DFT results

With PBEsol+DMFT, we obtain for BaRh2Sb2 in #139 a largest lasting moment of a d shell in the paramagnet of 0.117 μB, a largest instantaneous moment of a d shell of 1.176 μB and a mass enhancement of the quasiparticles of 1.103. Calculations on IrAg7 in #225 with r2SCAN+rVV10 yield a formation energy of 0.17 eV per atom. With r2SCAN, we obtain for Mg4SiGe3N8 in #1 a volume of 11.4 Å³ per atom. With PBEsol, we obtain for InGaAlBAs3N in P1 a density of 5.339 g/cm³, a mean distance to the nearest neighbour of 1.969 Å, a lattice constant a of 5.283 Å, a lattice constant b of 5.304 Å, a lattice constant c of 6.252 Å and a mean distance from As to its nearest neighbour of 2.164 Å. With PET-OMAD-S (machine-learned potential), we obtain for Pb7S3Se4 in #160 an elastic constant C44 of 43.56 GPa, a Poisson's ratio (Hill average) of 0.296, a longitudinal speed of sound in a polycrystal of 3.169 km/s, a transverse speed of sound in a polycrystal of 1.706 km/s and an elastic Debye temperature of 188.4 K. As measured, SO2 (Aea2) at ambient pressure has a volume of 18.45 Å³/atom (143 K, diffraction). With r2SCAN+D4, we obtain for sulfurous anhydride (SO2) in #41 (external pressure of 1 GPa) a volume of 15.8 Å³ per atom. With r2SCAN+rVV10, we obtain for Cu2InCoSe4 in I-42m a computed band gap of 0.00 eV. With r2SCAN, we obtain for GaAl3Sb3As in Pmm2 a lattice constant a of 4.283 Å, a lattice constant b of 8.567 Å, a lattice constant c of 6.028 Å, a density of 4.436 g/cm³ and a mean distance to the nearest neighbour of 2.571 Å. Measurements on unstrained BN (cubic, F-43m) find a thermal conductivity of 760 W/(m K) (300 K) and a thermal conductivity of 6 W/(cm K) (300 K). With PBEsol, we obtain for boron nitride (BN) in #216 ((111) in-plane biaxial strain of -0.5%) a lowest optical phonon at the zone centre (negative if imaginary) of 1049 cm⁻¹, a mean lattice thermal conductivity at 300 K of 905.6 W/(m K), a lattice thermal conductivity across the c axis at 300 K of 902.8 W/(m K), a lattice thermal conductivity along the c axis at 300 K of 911.2 W/(m K) and a mean lattice thermal conductivity at 300 K with a single isotope of each element of 1886 W/(m K). With r2SCAN, we obtain for GaAlSe3 in #9 (at the lattice parameters of GaAlS3) a static dielectric constant of 9.9. With r2SCAN, we obtain for TiPdPtAu in #119 a resistivity at 300 K of 10.5 μΩ cm. With PBEsol, we obtain for TaV4CN4 in #156 (remark: without LO-TO splitting) a highest zone-center phonon frequency of 714 cm⁻¹. With r2SCAN+rVV10, we obtain for ZrFe5 in #216 (external pressure of 5 GPa) a volume of 13.0 Å³ per atom. With PBEsol, we obtain for SrAl2TeSe3 in #39 a mean electronic relative permittivity of 6.257 and a long-wavelength refractive index (mean over directions) of 2.502. Calculations on BeZnSe2 in #122 with r2SCAN yield a formation energy of -0.88 eV per atom. Calculations on InGa4As2Sb3 in #44 ((001) in-plane biaxial strain of +1%) with LDA yield an energy relative to the unstrained cell of 1.506 meV/atom and a mean in-plane stress, positive in tension of 0.894 GPa. Calculations on Cd2Zn3Te5 in #119 with r2SCAN+SOC yield a formation energy of -0.54 eV per atom. With HISS, we obtain for WMoSi2C4 in #156 (ε_[0001] = -1%, uniaxial) a volume of 11.2 Å³ per atom. With r2SCAN, we obtain for InAl3Ga3P4Sb3 in #8 (ε_biax = +3% in the (001) plane, all other strains zero) a computed band gap of 0.58 eV. Calculations on AsTe3 in #123 with PET-MAD-S 1.6 (machine-learned potential) yield a volume of 29.2 Å³ per atom. Calculations on PdSe2F in #20 with r2SCAN yield a volume of 19.1 Å³ per atom. With mBEEF, we obtain for MgAs2 in #98 a formation energy of -0.44 eV per atom. Calculations on CdGeBr6 in R-3 (on the lattice of CdSiBr6) with r2SCAN (remark: without LO-TO splitting) yield a highest zone-center phonon frequency of 203 cm⁻¹. Calculations on SrCaTe2 in P4/mmm with r2SCAN yield a formation energy of -1.96 eV per atom. With LAK, we obtain for AlAgZn in #187 a formation energy of 0.20 eV per atom. With r2SCAN, we obtain for BaPb2SrO4 in #65 a highest zone-centre vibration of the computed cell of 412.7 cm⁻¹. With SCAN+rVV10, we obtain for wurtzite-derived Mg2PN3 (ε_[001] = -0.5%, uniaxial) an energy relative to the unstrained cell of 0.175 meV/atom and a uniaxial stress, positive in tension of -0.788 GPa. With PBEsol, we obtain for LaPdGe2Si in #107 ((100) in-plane biaxial strain of -1%) a lowest optical phonon at the zone centre (negative if imaginary) of 96.94 cm⁻¹. With PBEsol, we obtain for Ba2CoIr3As4 in #21 (remark: doubtful: it relaxed to a cell whose proportions differ from the given one's by over 8%) a Poisson's ratio (Hill average) of 0.289, a longitudinal speed of sound in a polycrystal of 3.818 km/s, a transverse speed of sound in a polycrystal of 2.079 km/s and an elastic Debye temperature of 253.0 K. With r2SCAN, we obtain for Ba2SrPbSe4 in #10 ((001) in-plane biaxial strain of +0.75%) a computed band gap of 2.56 eV. With HSE06, we obtain for Hf2MoPd in #123 a density of states within about 0.2 eV of the Fermi level of 0.548 states/eV per atom and a mean Fermi velocity of 4.834 10⁵ m/s. Calculations on Zr4CN2O in #10 with LDA yield a formation energy of -2.12 eV per atom.